First-principles data

HSE06+D3(BJ) run on WMoSe2S2 [P1] finished: calculated band gap = 1.2 eV [experimental value: WMoSe2S2 (alloy, P63/mmc): optical gap 1.74 eV (nanostructure, UV-Vis absorbance)]
DFT (PBEsol) run on L12 NbZn3 [Pm-3m] finished: enthalpy of formation = -0.2 eV atom⁻¹
PET-OMAD-S+D3(BJ) (machine-learned potential) run on W3MoS3Se5 [P3m1] (remark: without LO-TO splitting) finished: highest Γ-point phonon frequency = 421 cm-1
r2SCAN meta-GGA run on Rb2CdO2 [I4/mmm] finished: enthalpy of formation = -1.2 eV atom⁻¹
AM05 run on BaSrAgBi [F-43m] (remark: without LO-TO splitting) finished: highest Γ-point phonon frequency = 98 cm-1
DFT (PBEsol) run on BaZrP2O8 [P-3m1] finished: cell volume per atom = 15 Å^3/atom
v2-sregTM run on KCdP [P-6m2] finished: effective mass of electrons = 0.06 m0
r2SCAN meta-GGA run on K4Pd2S3O3 [Cm] finished: highest Gamma-point phonon wavenumber of the calculated cell = 452.3 cm-1, excess enthalpy over a mechanical mixture of C2/m K2PdO3 and C2/m K2PdS3 = 85.44 meV atom⁻¹
PET-MAD-S 1.6 (machine-learned potential) run on Pt6SnPb5 [R32], -1.5% biaxial strain in the (0001) plane finished: E_strain = 5.232 meV atom⁻¹, average in-plane stress (tensile positive) = -2.513 GPa
MACE-MPA-0 (machine-learned potential) run on AgSb3O6 [P2/m] (remark: without LO-TO splitting) finished: highest Γ-point phonon frequency = 610 cm-1
HISS+SOC run on WAl3 [Pm-3m] finished: cell volume per atom = 15 Å^3/atom
M06-SX run on GaAl2N3 [P63mc] finished: calculated minimum direct band gap = 5.003 eV [experimental value: GaAl2N3 (alloy, P63mc): band gap 4.87 eV (film, optical transmittance and reflectance)]
PET-OMAD-S (machine-learned potential) run on HgZnSe2 [P63mc] finished: enthalpy of formation = -0.4 eV atom⁻¹
DFT (PBEsol) run on NaCdSb [P4/nmm] finished: enthalpy of formation = -0.3 eV atom⁻¹
r2SCAN meta-GGA run on BaCa4Mg [P4/mmm] finished: room-temperature resistivity = 38 μΩ-cm
DFT (PBEsol) run on GaIn4As5 [Cm] finished: cell volume per atom = 27 Å^3/atom